Calculated properties

According to PBEsol, a slab cut parallel to the (010) plane of LuYO₄ (roughly 7 angstroms thick, using the ordered phase's crystallographic axes, outermost lutetium atoms replaced by dysprosium) has a nearest-neighbor distance averaged over all atoms of 1.930 Å, a thickness t measured between outermost atomic centres of 5.623 Å and a substituent–host NN distance in the slab of 2.159 Å.
According to OFR2, Ag3Pd3Cd2 (Fmmm) has an average DOS within approximately ±0.4 eV of the Fermi level of 0.257 states/eV per atom.
According to v2-sregTM, gallium on the tin site (GaSn) in magnesium tin nitride (MgSnN₂) (I4̄2d) (1 of 8 replaced) has a calculated max. energy gap near EF of 1.293 eV and a calculated gap between the highest occupied and lowest unoccupied levels of 0.000 eV. In the lab, undoped MgSnN2 (alloy, Fm-3m) shows a band gap of 2.3 eV.
According to HISS, ScZnIn (P6₃mc) has an average DOS within approximately ±0.2 eV of the Fermi level of 0.161 states/eV per atom.
At the AM05 level, a (100)-oriented surface of beta-RbCrCl₃ (18.0 Å slab) (remark: not the ground state) shows a valence band maximum below the vacuum level of 3.27 eV.
At the SOGGA level, a (110)-oriented surface of Sr₄AuGa (P4/mmm) (10.9 Å slab) shows an average DOS within approximately ±0.2 eV of the Fermi level of 0.963 states/eV per atom.
According to HSE06, a (101̄1)-oriented surface of Hf₂CN₄ (P3̄m1) (8.5 Å slab) has a calculated bandgap of 3.95 eV.
According to CHGNet 0.3.0 (machine-learned potential), Na₄Ca₂Ge₂ICl₁₁ (P1) (intermediate pair configuration) has a pair interaction energy E_int (negative values indicate attraction) of -0.035 eV.